Calculated properties

The (001) surface plane of Ta$_{2}$Se (P4/nmm) was studied in vdW-DF-cx, where its work function Φ equals 3.85 eV.
Within r2SCAN, La$_{3}$Ni$_{2}$O$_{7}$-2222 (Cmcm) is found to have a maximum magnetic moment on an individual atom of 1.39 Bohr magnetons, a magnetization of 0.00 T and an energy gain of the FM state over the most stable alternative spin configuration of -35 meV per magnetic atom. Measurements on it find an ordered moment of 0.66 μB (powder, for Ni, 4 K, muon spin rotation).
The (10-10) surface plane of Mg$_{2}$IrGa$_{3}$ (P6$_{3}$/mmc) was studied in r2SCAN, where its surface energy equals 0.83 J/m².
Within G0W0 from r²SCAN, Ba$_{6}$SrZr(BO$_{3}$)$_{6}$ (R-3) is found to have a computed E$_{g}$^G₀W₀ of 7.06 eV.
Within r2SCAN, Zn$_{15}$MoO$_{16}$ (Cm) is found to have a formation energy from the elements of -1.53 eV atom⁻¹.
Within r2SCAN, the (021) surface plane of GdFeNi$_{4}$ (Cmmm) is found to have a surface energy of 2.14 J/m².
Within r2SCAN, Ti$_{2}$NbMo$_{2}$ (I4/mmm) (remark: the magnetic order is undecided) is found to have a magnetic moment of 0.17 μB per atom.
Within PBEsol, Nb$_{6}$RhAu (Pm-3) is found to have a volume of 17.0 A^3/atom.
La3NiIr2 (Pnma) was studied in r2SCAN, where its formation energy from the elements equals -0.63 eV atom⁻¹.
Within r2SCAN, Li$_{3}$TlCl$_{6}$ (C2/m) is found to have a formation energy from the elements of -1.58 eV atom⁻¹.
NaTiO(AsO$_{4}$) (P2$_{1}$/c) was studied in HSE06, where its computed lowest direct bandgap equals 4.79 eV and its computed band gap in the presence of spin-orbit coupling equals 4.76 eV.
Within r2SCAN, the (11-22) surface plane of VAl$_{5}$ (P6$_{3}$22) is found to have a surface energy of 1.36 J/m².
Mg2Zn3SeS4 (I-4m2) was studied in HSE06, where its computed band gap equals 3.30 eV.
Within r2SCAN, pyrite-type RuO$_{2}$ is found to have a rigidity modulus of 159 GPa and a modulus of elasticity of 399 GPa.
Cs$_{2}$Se$_{2}$ (Pbam) was studied in r²SCAN+rVV10, where its computed band gap equals 1.60 eV.
The (001) surface of Ba3Hf2O7 (I4/mmm) was studied in G0W0 from r²SCAN, with the vacuum from r²SCAN, where its E$_{vac}$ − E$_{VBM}$ at the G0W0 level equals 5.13 eV and its electron affinity from one-shot GW equals -0.57 eV.
Interstitial C in RbIr2Sb2 (I4/mmm) was studied in r²SCAN+rVV10, where its volume change on inserting one C atom equals 17.3 Å³ and its C-induced change in net cell magnetic moment (one atom added) equals 0.00 Bohr magnetons.
KPt$_{2}$S$_{3}$ (R-3m) was studied in r²SCAN+rVV10, where its magnetic moment equals 0.00 μB per atom.
Within r2SCAN, Ba$_{2}$Fe$_{2}$O$_{7}$ (R3m) is found to have a formation energy from the elements of -1.68 eV atom⁻¹.
Within r2SCAN, NaFeN (P6$_{3}$mc) is found to have a volume of 14.2 A^3/atom.
The (10-11) surface plane of Hf$_{4}$GaAlC$_{2}$ (P-6m2) was studied in r2SCAN, where its surface energy equals 2.17 J/m².
Within HSE06, Sc$_{3}$GeN$_{2}$ (P6$_{3}$/mmc) is found to have a formation energy from the elements of -1.62 eV atom⁻¹.
Within G0W0 with spin-orbit coupling, Ba$_{4}$BiAsO (I4mm) is found to have a computed band gap of 1.08 eV.
Within r2SCAN, a neutral Ca vacancy in Ca2Pd4Ge3 (Cmcm) (Ca-rich) is found to have a formation energy E$_{f}$ of 3.01 eV.